Computed values

Within revPBE, LaPd2P2 (space group No. 139) (at the lattice parameters of LaNi2P2) is found to have a density of states within about 0.2 eV of the Fermi energy of 0.282 states/eV per atom. Within DFT-PBE, body-centered cubic molybdenum is found to have a density of states within about 0.2 eV of the Fermi energy of 0.615 states/eV per atom, a mean Fermi velocity ⟨vF⟩ of 8.058 10⁵ m/s, a Drude plasma energy ħω_p averaged over directions of 8.821 eV and a directionally averaged resistivity–mean free path product of 5.873 10⁻¹⁶ Ω m². In experiments on it, the plasma energy is 7.2 eV (295 K, Drude fit). In experiments on Mo (Im-3m), the product of resistivity and mean free path is 7.7 10⁻¹⁶ Ω m² (film, 295 K, by Fuchs' model, Fuchs-Sondheimer fit of resistivity against thickness). Within DFT-PBE, ordered In0.5Al0.5Sb (space group No. 115) (+0.8% uniaxial strain parallel to [001]) is found to have a mean atomic volume of 33.5 Å^3/atom. Within r2SCAN+rVV10, 4H-SnS2 (space group P63mc) is found to have a computed band gap of 1.56 eV. Experimentally, SnS2 (P63mc) has a band gap of 2.22 eV (4-layer polytype, optical absorption). GeZrO4 (space group No. 65) (-1% uniaxial strain parallel to [010]) was studied in WC, where its computed band gap equals 1.16 eV. Within rigid-ion Morse (force field), Mn2ZrTiO6 (space group R3) is found to have a shear modulus (VRH average) of 66.46 GPa, a VRH Young's modulus of 172.0 GPa, a C11 of 280.0 GPa, a C12 of 116.3 GPa, a C13 of 75.74 GPa and a C33 of 192.1 GPa. TiTa2NbAl12 (space group No. 47) (+6.75% shear deformation between [010] and [001]) was studied in DFT-PBE, where its density of states within about 0.4 eV of the Fermi energy equals 0.254 states/eV per atom, its E(ε) − E(0) equals 23.43 meV per atom and its shearing stress equals 6.947 GPa. Within DFT (LDA), Sn (tin) (space group No. 225) (+2.4% uniaxial strain parallel to [111]) (remark: doubtful: the k-mesh, or the interpolation on it, may be too coarse) is found to have an E(ε) − E(0) of -2.432 meV per atom and an applied uniaxial stress (σ > 0 for tension) of -0.152 GPa. Within DFT-r2SCAN, Al2B3N3P2 (space group No. 8) (under 10 GPa) is found to have a maximum first-shell Al–neighbour separation r_max of 1.874 Å and a volume change of -4.622 %. Within PBE+D3(BJ), ScInCS (space group No. 156) (remark: doubtful) is found to have a direction-averaged hole mass mh (harmonic mean) of 0.372 m_e. Within MACE-MPA-0 (machine-learned potential), Al4AsPO3 (space group No. 187) is found to have a wavenumber of the lowest-lying optical phonon at the Brillouin zone centre (negative if imaginary) of -321.7 1/cm. Within GFN1-xTB (tight binding), Ag3CuI4 (space group No. 215) is found to have a direction-averaged hole mass mh (harmonic mean) of 0.710 m_e. Within DFT (LDA), Li4VH4 (space group No. 87) (remark: not the ground state) is found to have a net magnetic moment μ of 0.33 μB/atom. LaSb2FeO6 (space group No. 146) (under 5 GPa) was studied in PET-OMat-S (machine-learned potential), where its mean atomic volume equals 14.2 Å^3/atom. Ti4CrAlN2 (space group P-6m2) was studied in MACE-MPA-0 (machine-learned potential), where its C44 equals 90.04 GPa, its Poisson's ratio (Voigt–Reuss–Hill average) equals 0.250, its polycrystalline longitudinal sound velocity equals 7.575 km s⁻¹, its vt (polycrystal) equals 4.375 km s⁻¹ and its elastic-constant Debye temperature TD equals 617.4 K. Within DFT (LDA), SbVSe4 (space group No. 187) (AFM stacking of FM (0001) layers) is found to have a mean atomic volume of 21.8 Å^3/atom.